Y3GeN2 (Cmcm) (no spin) was studied in r²SCAN+rVV10, where its volume per atom equals 17.6 Å³/atom.
Within DFT (r2SCAN), NSb$_{3}$Sn$_{2}$Zn$_{2}$ (C2) is found to have a volume per atom of 25.8 Å³/atom.
Within DFT (r2SCAN), Sn$_{6}$V$_{6}$Y (P6/mmm) is found to have a volume per atom of 18.4 Å³/atom.
Within DFT (r2SCAN), Li$_{6}$O$_{7}$Zr$_{2}$ (C2/c) is found to have a volume per atom of 10.4 Å³/atom. Experimentally, it has a volume of 10.46 Å³/atom (diffraction).